Within HSE, Pb2CdGeTe4 (R-3m) is found to have a calculated least direct gap of 1.09 eV. Within HSE, trigonal HgInSbTe (P3m1) is found to have a calculated least direct gap of 0.10 eV. NaLuMg6S8 (R3m) was studied in HSE, where its calculated least direct gap equals 4.18 eV, its density equals 2.76 g/cm³ and its energy above competing phases equals 21 meV/atom. Within HSE, CsGeCl3 (I-43m) is found to have a calculated least direct gap of 2.31 eV. Within HSE, monoclinic Bi$_2$Cs$_5$PSn (P2$_1$/c) is found to have a calculated least direct gap of 0.84 eV and a calculated band gap with spin-orbit coupling of 0.41 eV. Within HSE, rhombohedral Sb$_2$SnTe$_4$ (R$\bar{3}$m) is found to have a calculated least direct gap of 0.46 eV. Within HSE, monoclinic AsBe$_2$P$_3$Si$_2$ (C2) is found to have a calculated least direct gap of 1.76 eV, a calculated band gap with spin-orbit coupling of 1.61 eV, a density of 2.94 g/cm³ and an energy above competing phases of 5 meV/atom. monoclinic Ba$_3$Co$_2$N$_4$Sr$_2$ (P2$_1$/c) was studied in HSE, where its calculated least direct gap equals 0.99 eV. tetragonal GeIn$_2$P$_4$Zn (I$\bar{4}$2m) was studied in HSE, where its calculated least direct gap equals 1.69 eV and its calculated band gap with spin-orbit coupling equals 1.65 eV. tetragonal BeCl$_2$GeS$_2$ (I$\bar{4}$2d) was studied in HSE, where its calculated least direct gap equals 3.79 eV. orthorhombic BiCs$_2$RbTe$_3$ (Pnma) was studied in HSE, where its calculated least direct gap equals 1.80 eV and its calculated band gap with spin-orbit coupling equals 1.20 eV. BaMgO2 (P3121) was studied in r²SCAN, where its calculated least direct gap equals 3.88 eV. When La2MoO6 (I41/acd) is measured, the optical gap is 3.65 eV (at an unstated temperature, by reflection spectroscopy, on a powder). tetragonal La$_2$MoO$_6$ (I4$_1$/acd) was studied in HSE, where its calculated least direct gap equals 4.39 eV, its calculated band gap with spin-orbit coupling equals 4.27 eV, its density equals 5.78 g/cm³ and its energy above competing phases equals -58 meV/atom. Experiment gives CSi (3C, F-43m) a smallest direct gap of 6.0 eV (298 K). 4H-CSi was studied in HSE, where its calculated least direct gap equals 4.38 eV. Within HSEsol, triclinic Hg$_3$O$_6$V$_2$ (P$\bar{1}$) is found to have a calculated least direct gap of 2.31 eV, a density of 7.68 g/cm³ and an energy above competing phases of 11 meV/atom. Within HSE, monoclinic P$_{12}$S$_5$Sn$_5$ (Pm) is found to have a calculated least direct gap of 0.79 eV.